Simulation summary

monoclinic Ni$_{4}$B$_{3}$ by DFT (r2SCAN) => volume 8.3 Å³/atom; vs measured: volume = 8.52 Å³/atom (diffraction)
Pb$_{3}$CdTe$_{4}$ (Imma, no. 74) by DFT (r2SCAN) => volume 33.3 Å³/atom
YNbC2 (R-3m) by DFT (PBE) => volume 13.2 Å³/atom
LaCuS$_{2}$ (P2$_{1}$/c, no. 14), +1% axial strain in the [010] direction by DFT (PBE) => volume 21.2 Å³/atom; vs measured: unstrained LaCuS2 (P21/c): volume = 20.86 Å³/atom (diffraction)
MgGeN$_{2}$ (R$\bar{3}$m, no. 166), +2% (0001) biaxial strain by MACE-MPA-0+D3(BJ) (machine-learned potential) => volume 9.9 Å³/atom
ordered Ge$_{0.5}$Si$_{0.5}$O$_{2}$ (Cmmm, no. 65) by MACE-MPA-0 (machine-learned potential) => volume 8.9 Å³/atom
AgAl$_{5}$S$_{8}$ (F$\bar{4}$3m, no. 216), under 3 GPa by PET-OMat-S+D3(BJ) (machine-learned potential) => volume 17.6 Å³/atom
Co$_{3}$Pd (Pmm2, no. 25) by DFT-LDA => volume 11.2 Å³/atom
NaAlTe$_{2}$ (I4/mcm, no. 140), +4.5% axial strain in the [100] direction by PBE+D4 => volume 28.1 Å³/atom
4H-SiC (P63mc), +3.6% biaxial strain in the (0001) plane by DFT (r2SCAN) => volume 11.1 Å³/atom; vs measured: unstrained SiC (R3m): volume = 10.33 Å³/atom (diffraction)
InGa$_{2}$N$_{3}$ (P3m1, no. 156), -1% (0001) biaxial strain by PET-OMat-S (machine-learned potential) => volume 13.0 Å³/atom
ordered W$_{0.5}$Mo$_{0.5}$Al$_{5}$ (P312, no. 149), under 4 GPa by DFT (PBE) => volume 14.9 Å³/atom
ordered Ga$_{0.5}$Al$_{0.5}$Sb (R3m, no. 160) by vdW-DF => volume 31.9 Å³/atom
GeSi4C4Sn (P3m1), +2% biaxial strain in the (10-10) plane by DFT (r2SCAN) => volume 13.6 Å³/atom
TiTaCSi (R3m, no. 160), under 6 GPa by DFT (PBE) => volume 13.2 Å³/atom
CoNiCu (Cm, no. 8), -1% axial strain in the [010] direction by DFT (PBEsol) => volume 10.7 Å³/atom
MoO3 (Pm-3m) by DFT (PBE) (remark: doubtful) => volume 13.9 Å³/atom; vs measured: MoO3 (Pnma): volume = 12.68 Å³/atom (293 K, diffraction)
orthorhombic NaTaO$_{3}$ (Pnma, no. 62), +2% axial strain in the [001] direction by DFT-LDA => volume 11.5 Å³/atom; vs measured: unstrained NaTaO3 (Pnma): volume = 11.74 Å³/atom (diffraction)
ordered Hf$_{0.5}$Zr$_{0.5}$O$_{2}$ (P2$_{1}$, no. 4), -2.4% (001) biaxial strain by DFT (PBEsol) => volume 11.2 Å³/atom
InGaAl2Se6 (R3), +1% uniaxial strain along [11-20] by WC => volume 22.4 Å³/atom
ordered In$_{0.625}$Sc$_{0.375}$N (Cmm2, no. 35), -0.75% (010) biaxial strain by CHGNet 0.3.0+D3(BJ) (machine-learned potential) => volume 15.2 Å³/atom
ZnGeN2 (Ima2), at 10 GPa by DFT (r2SCAN) => volume 11.9 Å³/atom; vs measured: ZnGeN2 (Pna21) at ambient pressure: volume = 11.40 Å³/atom (diffraction)
Ba2HfNbO6 (P4/mmm), at 8 GPa by PET-OMAD-S (machine-learned potential) => volume 13.4 Å³/atom
LiWO$_{2}$ (R$\bar{3}$m, no. 166) by DFT (PBEsol) => volume 8.9 Å³/atom